{"formula": "Ba2AlSbO6", "sg": "Fm-3m", "case": "(111) surface, ending in half a plane of Al over BaO3, from the bulk band edges", "xc": "HSE06", "VBM depth below vacuum [eV]": 5.2}
{"formula": "skutterudite Co₂Ge₃S₃(112̄0) surface", "case": "Ge₂S₂-terminated, with Co₄Ge₂S₂ beneath, from the bulk band edges", "xc": "r²SCAN", "VBM depth below vacuum [eV]": 4.9}
{"formula": "Cs₂Fe(SO₄)₂·6H₂O(1 0 2̄) surface", "sg": "P2₁/c", "case": "terminated by a half layer of H, with a half layer of H and H beneath, from the bulk band edges", "xc": "r²SCAN+U", "VBM depth below vacuum [eV]": 4.5}
{"formula": "YAlS₃(0 1 0) surface", "sg": "Pnma", "case": "terminated by a half layer of Al, with S beneath, from the bulk band edges", "xc": "r²SCAN", "VBM depth below vacuum [eV]": 6.0}
{"formula": "Cu₂WO₄(0 1 1̄) surface", "sg": "P1̄", "case": "terminated by a half layer of Cu, with O beneath, from the bulk band edges", "xc": "HSE06", "VBM depth below vacuum [eV]": 6.3}
{"formula": "Bi₂Te₂O₇(1 1 1̄) surface", "sg": "C2/m", "case": "BiO₂-terminated, with Te beneath, from the bulk band edges", "xc": "HSE06", "VBM depth below vacuum [eV]": 5.9}
{"formula": "ThPtSn(1 1 1) surface", "sg": "F4̄3m", "case": "Sn-terminated, with Pt beneath, from the bulk band edges", "xc": "HSE06", "VBM depth below vacuum [eV]": 4.8}
{"formula": "Cu₂ZnO₄(3 1 1) surface", "sg": "Fd3̄m", "case": "terminated by 3 O, with O beneath, from the bulk band edges", "xc": "HSE06", "VBM depth below vacuum [eV]": 7.5}
{"formula": "SrTiO3", "sg": "Imma", "case": "(011) surface, ending in O (out of SrO2) over Ti, from the bulk band edges", "xc": "r²SCAN", "VBM depth below vacuum [eV]": 7.5, "expt.": "SrTiO3 (cubic perovskite, Pm-3m): ionisation energy 7.5 eV ((001) face, photoelectron spectroscopy)"}
{"formula": "Ag₂SiO₃(0 0 1) surface", "sg": "P2₁2₁2₁", "case": "Ag-terminated, with O beneath, from the bulk band edges", "xc": "HSE06", "VBM depth below vacuum [eV]": 5.9}
{"formula": "BeTe(1 1 0) surface", "sg": "F4̄3m", "case": "BeTe-terminated, with BeTe beneath, from the bulk band edges", "xc": "r²SCAN", "VBM depth below vacuum [eV]": 5.4}
{"formula": "Hg₂(H₄TeO₆)(H₆TeO₆)·2H₂O(1 0 1̄) surface", "sg": "P1̄", "case": "terminated by a half layer of H, with H, HO, O, HO₂ (out of HO₃), Hg and Te beneath, from the bulk band edges", "xc": "HSE06", "VBM depth below vacuum [eV]": 7.1}